Computed values

r2SCAN gives Hf2NbCN2 [#164] a near-Fermi-level density of states (DOS, window half-width ≈ 0.2 eV) of 0.291 states/eV per atom.
PET-MAD-S 1.6 (machine-learned potential) predicts that Hf8C5 [#166] has a mean atomic volume of 15.2 Å³ per atom.
PET-OMat-S (machine-learned potential) gives Ge5SiN8 [Pm] (-3.6% biaxial strain in the (001) plane) a mean atomic volume of 11.8 Å³ per atom.
PBEsol gives SnSi6Ge7 [R3] (+1.6% biaxial strain in the (0001) plane, other dimensions held) a calculated band gap Eg of 0.31 eV.
BLYP predicts that TiNi2Al [Fm-3m] has a formation enthalpy of -0.64 eV per atom.
PBEsol gives InGa5N6 [#8] ((001) in-plane biaxial strain of -1.5%) a maximum first-shell N–neighbour separation r_max of 2.107 angstrom and a strain component in the direction normal to (001) of 1.226 %.
PBEsol predicts that ScIrSi3 [#107] has a near-Fermi-level density of states (DOS, window half-width ≈ 0.2 eV) of 0.314 states/eV per atom, a shear modulus (VRH average) of 41.68 GPa, a Young's modulus E in the Hill approximation of 113.7 GPa, a C11 of 178.0 GPa, a C12 of 101.8 GPa and a C13 of 114.4 GPa.
PET-OMAD-S (machine-learned potential) gives HfSiO4 [#187] a mean atomic volume of 22.9 Å³ per atom. Experiment gives HfSiO4 (I41/amd) a volume of 10.73 Å³/atom (diffraction).
LDA gives CeC3O6H3 [#160] ((0001) in-plane biaxial strain of +2%) a calculated band gap Eg of 0.00 eV.
PBEsol gives La3Ir8Ag [#160] a near-Fermi-level density of states (DOS, window half-width ≈ 0.4 eV) of 0.757 states/eV per atom.
PET-OMat-S (machine-learned potential) gives WVN2 [C2/c] a formation enthalpy of -0.70 eV per atom.
LDA gives CrNiB8 [#12] (remark: doubtful: it includes the strain energy of another functional's geometry) a formation enthalpy of -0.04 eV per atom.